Simulation summary

β-germanium(IV) nitride (space group P6₃/m) by PBE → volume 12.7 Å³ per atom
CsCl-type ScAl, +1.2% biaxial strain in the (001) plane by LDA → density of states within about 0.2 eV of the Fermi level 0.401 states/eV per atom, mean Fermi velocity 4.319 10⁵ m/s, energy relative to the unstrained cell 1.027 meV/atom, mean in-plane stress, positive in tension 0.807 GPa
GaB₄N₃As₂ (space group R3m) by PBE (remark: doubtful: it includes the strain energy of another functional's geometry) → energy of formation -0.02 eV per atom
wurtzite AlN (space group P63mc) by PET-MAD-S 1.6+D3(BJ) (machine-learned potential) → energy of formation -1.69 eV per atom [expt.: formation enthalpy -318 kJ/mol (298.15 K)]
lead zirconate titanate 50/50 (space group P4mm), +2.4% biaxial strain in the (001) plane, other dimensions held by GLLB-SC (remark: doubtful) → mean electron mass 1.19 electron masses
silicon dioxide (space group C2/c), +1.5% uniaxial strain along [001] by non-SCC DFTB (tight binding) → energy relative to the unstrained cell 0.368 meV/atom, uniaxial stress, positive in tension 0.570 GPa
ordered In₀.₅Al₀.₅Sb (space group P4̄m2), -0.5% uniaxial strain along [100] by PET-MAD-S 1.6 (machine-learned potential) → energy relative to the unstrained cell 0.158 meV/atom, uniaxial stress, positive in tension -0.314 GPa
ordered Hg₀.₅Zn₀.₅S (space group P3m1), +1.6% uniaxial strain along [0001] by Stillinger-Weber (force field) → volume 22.4 Å³ per atom
RuNiSi2 (space group P21) by r²SCAN → shear modulus (Hill average) 106.6 GPa, Young's modulus (Hill average) 277.1 GPa, Poisson's ratio (Hill average) 0.299, longitudinal speed of sound in a polycrystal 7.061 km/s, transverse speed of sound in a polycrystal 3.778 km/s, elastic Debye temperature 548.8 K
NbSbBr (space group R3m) by optB88-vdW → volume 25.5 Å³ per atom
Cu₄PtNi₂Al (space group R3̄m) by PET-OMat-S (machine-learned potential) → volume 12.3 Å³ per atom
ordered Ge₁.₅Si₁.₅N₄ (space group C2), -1% uniaxial strain along [100] by PET-MAD-S 1.6 (machine-learned potential) → energy relative to the unstrained cell 1.143 meV/atom, uniaxial stress, positive in tension -3.529 GPa
ZrNiGe2 (space group Immm) by PBE → density 7.139 g/cm³, mean distance to the nearest neighbour 2.476 Å, lattice constant a 3.992 Å, lattice constant b 5.421 Å, lattice constant c 6.345 Å, mean distance from the Ni site to its 4 nearest neighbours 2.394 Å
Nb₄VN₅ (space group C2/m) by PBE (remark: not the ground state) → volume 10.4 Å³ per atom
ThIrAl (space group P6̄2m), on the lattice of ThIrGa by PBEsol → density of states within about 0.2 eV of the Fermi level 0.618 states/eV per atom
TiHf₂O₆ (space group C222) by optB88-vdW (remark: without LO-TO splitting) → top optical phonon 966 cm⁻¹
PdNiGe₂ (space group Pmn2₁), +0.5% uniaxial strain along [001] by PBE → volume 15.3 Å³ per atom
Al3As2Sb (space group Cm) by LAK (remark: doubtful) → mean electron mass 0.34 electron masses
Cd2SSe (space group P4/mmm) by LDA → elastic constant C44 31.72 GPa
Li₂ZrTeO₆ (space group R3) by PET-OMat-S+D3(BJ) (machine-learned potential) → volume 10.8 Å³ per atom [expt.: volume 10.69 Å³/atom (diffraction)]
Ga6P2AsSb3 (space group P3m1), +1.5% shear strain between [0001] and [11-20] by LDA → theoretical band gap 0.00 eV
RuSn₂ (space group I4/mcm), at 20 GPa by r²SCAN → lattice constant a 6.157 Å, lattice constant c 5.549 Å, density 10.69 g/cm³, mean distance to the nearest neighbour 2.694 Å, shortest distance from Ru to its first shell of neighbours 2.694 Å, longest distance from Ru to its first shell of neighbours 2.774 Å [expt.: RuSn2 (I4/mcm) at ambient pressure: a = 6.389, c = 5.693 Å (diffraction)]
MgGeC₂N₄ (space group C2/m) by PBE → density 2.959 g/cm³, mean distance to the nearest neighbour 1.502 Å, lattice constant a 9.853 Å, lattice constant b 3.416 Å, lattice constant c 6.024 Å, β of the conventional cell 101.5 °
zinc-blende cadmium(II) selenide by Stillinger-Weber (force field) → shear modulus (Hill average) 31.25 GPa, Young's modulus (Hill average) 78.48 GPa, elastic constant C11 87.50 GPa, elastic constant C12 36.53 GPa, elastic constant C44 35.82 GPa [expt.: CdSe (F-43m): Young's modulus 53 GPa (film, on GaSb (211)B substrate, nanoindentation); CdSe (P63mc): shear modulus 15.3 GPa]